When chalcopyrite CuGaS2 (I-42d) is calculated with GLLB-SC, the computed lowest direct bandgap is 2.178 eV. In the lab, it shows a band gap of 2.4 eV (chalcopyrite). We ran HSE06@PBE on a nanosheet of monoclinic HfSSe (C2/m, no. 12) (2-layer slab) and found that its computed lowest direct bandgap is 1.696 eV. When a (11-20)-oriented surface of trigonal In3P2Sb (P3m1, no. 156) (4.3 Å slab) is calculated with DFT-HSE06, the computed lowest direct bandgap is 2.406 eV. When a nanosheet of monoclinic ordered Sn0.75Ge0.25Se (Cm, no. 8) (2-layer slab) is calculated with rev-vdW-DF2 (remark: doubtful: the gap is so narrow that the bands may be crossed or inverted), the computed lowest direct bandgap is 0.280 eV. When a (001)-oriented surface of orthorhombic SnPb2S3 (Immm, no. 71) (12.4 Å slab) is calculated with DFT-PBEsol, the computed lowest direct bandgap is 0.618 eV. When a (100)-oriented surface of monoclinic GeSi2 (C2/m, no. 12) (H-passivated thin film, t = 11.7 Å) is calculated with DFT-HSE06, the computed lowest direct bandgap is 1.662 eV. We ran PW91 on a nanosheet of trigonal ZrAsBr (P3m1, no. 156) (2-layer slab) and found that its computed lowest direct bandgap is 1.074 eV. When monoclinic Si2GeN4 (P2_1/m, no. 11) is calculated with HSE06@PBE, the computed lowest direct bandgap is 5.384 eV.